{"compound": "beta-PbO", "space_group": "Pbcm", "method": "HSE06", "computed minimum vertical gap between the valence and conduction bands [eV]": 3.26, "experiment": "PbO (P4/nmm): smallest direct gap = 2.84 eV (300 K, optical absorption)"}
{"compound": "inverse spinel CuFe2O4", "space_group": "Imma", "method": "r²SCAN", "net magnetization [μB/atom]": 1.57, "experiment": "CuFe2O4 (inverse spinel, Fd-3m): saturation moment per atom = 0.186 μB"}